Compound; Space group; System; Functional; Result; experimental value
USnTe4; Imm2; -; r2SCAN+rVV10; volume 33.6 Å³/atom; -
SeI2O6; C2/c; -; r2SCAN+rVV10; "density 4.74 g/cm³; energy above competing phases 73 meV/atom; cohesive energy 2.88 eV/atom"; -
fluorite-type manganese(II) fluoride; -; -; r2SCAN+U; "largest atomic moment 4.40 μB; magnetisation 0.00 T; lead of parallel spins over the best other order -7 meV per magnetic atom"; MnF2 (rutile, P42/mnm): ordered moment 5 μB (for Mn)
Cs2CrTiCl6; C2/m; -; r2SCAN meta-GGA; formation energy -1.95 eV/atom; -
BaReN2; P4/mmm; -; r2SCAN meta-GGA; net magnetic moment 0.00 μB/atom; -
ScNbO4; P4/nbm; -; r2SCAN+U; calculated band gap 3.62 eV; ScNbO4 (monoclinic wolframite-type, P2/c): band gap 4.8 eV (powder, UV-vis diffuse reflectance)
Th3SiAs2; P4/nmm; -; DFT (PBE); "density 8.87 g/cm³; energy above competing phases 11 meV/atom; cohesive energy 6.04 eV/atom; states at Fermi level 0.53 per eV per atom"; -
LiMnAs; P-62m; -; r2SCAN meta-GGA; net magnetic moment 0.00 μB/atom; -
YOCl (yttrium oxychloride); P4/nmm; -; HSE06+D3; net magnetic moment 0.00 μB/atom; -
TlBiCd2O6; R3; -; r2SCAN meta-GGA; net magnetic moment 0.00 μB/atom; -
NaSiB3; R-3m; -; r2SCAN meta-GGA; "density 2.35 g/cm³; energy above competing phases -63 meV/atom; cohesive energy 5.02 eV/atom"; -
MgZn2N2; P-3m1; -; DD-RSH-CAM with spin-orbit coupling; calculated band gap 1.68 eV; -
Li8LaAl4; I4/mmm; -; DFT (PBE); "density 2.05 g/cm³; energy above competing phases 42 meV/atom; cohesive energy 2.52 eV/atom; states at Fermi level 0.48 per eV per atom"; -
NbCoAs; Pnma; compare: mixture; DFT (PBEsol); "volume in PBEsol 13.61 Å³ per atom; formation energy in PBEsol -0.608 eV per atom; largest moment on an atom in PBEsol 0.00 μB"; -
SrLaLuO4; Pmc21; -; r2SCAN+rVV10; volume 15.3 Å³/atom; -
CsTaF6; R-3; -; GW (G₀W₀@r2SCAN); calculated band gap 11.27 eV; -
Au4P2S6; P-1; -; rev-vdW-DF2; volume 22.8 Å³/atom; -
K2PoO3; Cm; -; an optimally tuned hybrid with spin-orbit coupling; calculated band gap 4.77 eV; -
Ca3Ge4B12; P2/m; -; DFT (PBE); bulk modulus 94 GPa; -
LiAuF4; C2/m; -; HSE06 hybrid DFT; volume 13.5 Å³/atom; LiAuF4 (C2/c): volume 12.22 Å³/atom (diffraction)
Mg2In4GaSn; P4/mmm; -; DFT (PBE); net magnetic moment 0.00 μB/atom; -
Ca3Al2P4; C2/c; -; r2SCAN meta-GGA; calculated band gap 1.55 eV; -
PrZn3As3; P63/mmc; -; r2SCAN meta-GGA; formation energy -0.68 eV/atom; -
RbCdBr3; I4/mcm; -; HSE06 hybrid DFT; calculated band gap 2.51 eV; -